DFT results

AuBr (space group P42/ncm), Se substituting for Br, under +1.2% of biaxial strain in the (001) plane, 1 in 16 by PBE+D3(BJ) -> substitution energy 1.07 eV
ZnCd₃Se₄ (space group Pc) by r2SCAN -> volume per atom 27.2 Å³ per atom
bismuth-I (0001) surface, 15.5 Å film by PBEsol -> surface energy 0.30 J m-2; vs measured: Bi (phase not stated): mean surface energy 0.55 J/m² (523 K)
WO2Cl2 (space group Pmc21), sheet, 1 layer by HSE06@PBE -> ionization potential 9.00 eV
In4Ga4As3P5 (space group Amm2) by revTPSS -> hole eff. mass (directional harmonic avg.) 0.124 mₑ
GeSiO₄ (110) surface (space group C222₁), 5.0 Å film by vdW-DF-cx (remark: doubtful: it includes the strain energy of another functional's geometry) -> surface energy 0.69 J m-2
NiFeB₂ (010) surface (space group Pmc2₁), 7.9 Å film by r2SCAN (remark: doubtful: it includes the strain energy of another functional's geometry) -> surface energy 2.92 J m-2
cesium triiodide (001) surface (space group Pnma), 10.1 Å film by PBE -> ionization potential 5.91 eV
Al₂BiLaO₆ (space group R32), substitutional magnesium impurity at the bismuth site, 1 in 4 by PBEsol -> substitution energy -0.86 eV
SiGe (space group Imm2), neutral germanium-on-silicon antisite defect, under -1.2% of biaxial strain in the (110) plane, 32-atom cell, Si-rich by PBE -> ΔEf -0.09 eV
Sc₃GaO₆ (space group R3) by GW (G0W0 from PBE) -> calculated band gap 6.50 eV
Ge₂Sb₂Se₅ (space group P3̄m1), 2D sheet, 2 layers by rSCAN -> electron affinity χ 4.62 eV
SnK₄I₆ (space group Pbam) by PBEsol -> volume per atom 40.2 Å³ per atom
silver indium telluride (space group P4̄m2) by r2SCAN -> volume per atom 34.0 Å³ per atom; vs measured: AgInTe2 (I-42d): volume 33.02 Å³/atom (diffraction)
chromium(III) oxychloride (space group Pmmn) by rVV10 -> total magnetic moment per atom 1.00 μB/atom
FeCo, slab model of the (112̄0) surface, about 9 Å thick, with Mo for the outermost Fe by PBE (remark: doubtful) -> vacuum work function 4.12 eV
TaWTe4 (space group Cm) by PBE+D3(BJ) -> volume per atom 24.7 Å³ per atom
lead iodide (space group Cmce), 2D sheet, 2 layers by rev-vdW-DF2 -> electron effective mass m* 0.25 mₑ
Cu₂Na (space group Fd3̄m), substitutional zirconium impurity at the sodium site, 1 in 8 by LDA (remark: doubtful: it includes the strain energy of another functional's geometry) -> substitution energy -0.43 eV
PtIrHf₂Si₂ (space group Pmc2₁), substitutional copper impurity at the platinum site, 1 in 4 by PBEsol -> unit-cell edge length a 3.855 angstrom, lattice constant b 7.432 angstrom, c-axis lattice parameter 6.489 angstrom, mean dopant-site bond length (CN = 4) 2.448 angstrom, relative variation of the volume per atom -0.640 %
AuAg (space group R-3m) by vdW-DF -> density of states N(E) averaged over approximately EF ± 0.2 eV 0.283 states/eV per atom, Fermi-surface average of vF 13.74 10⁵ m/s
β-MoSi2 (space group P6222) by mBJ -> calculated occupied-unoccupied gap 0.112 eV
Al2CS (space group R3m), (11-20) surface, 8.6 Å film by PBEsol -> electron affinity χ 4.07 eV
NbTaC₂ (space group R3̄m) by PBEsol -> unit-cell edge length a 3.142 angstrom, c-axis lattice parameter 15.41 angstrom, crystallographic density Dx 11.26 g/cm³, mean NN distance 2.218 angstrom, minimum distance between any two atoms 2.212 angstrom
AlGa₂N₃ (space group P3m1), neutral nitrogen self-interstitial, 36-atom cell, from the pure elements by LDA (remark: doubtful: it includes the strain energy of another functional's geometry) -> ΔEf 3.01 eV
nickel germanide (space group Pmmn) by r2SCAN (remark: doubtful: it includes the strain energy of another functional's geometry) -> formation enthalpy -0.15 eV/atom
InAl₆GeP₆As₂ (space group P1), close pair by optB88-vdW (remark: doubtful: it includes the strain energy of another functional's geometry) -> pair binding energy (negative = bound) -0.059 eV
AlInSb₂ (112̄0) surface (space group R3m), 9.0 Å film by HSE06 -> electron affinity χ 3.78 eV
TaWSe₃Te (space group P3m1), neutral tungsten vacancy, 24-atom cell by PBE+D3(BJ) -> density of states N(E) averaged over approximately EF ± 0.4 eV 0.803 states/eV per atom
B20 cobalt monosilicide (001) surface, 6.6 Å film by PBE -> vacuum work function 4.56 eV; vs measured: CoSi (P213): work function 4.87 eV (polycrystal)
germanium carbide (space group Imm2) by rev-vdW-DF2 -> unit-cell edge length a 2.715 angstrom, lattice constant b 3.170 angstrom, c-axis lattice parameter 19.80 angstrom, crystallographic density Dx 4.948 g/cm³, mean NN distance 1.852 angstrom, mean interlayer distance 9.902 angstrom
GaAlP₂ (space group Cm) by PBE (remark: doubtful: it includes the strain energy of another functional's geometry) -> formation enthalpy -0.36 eV/atom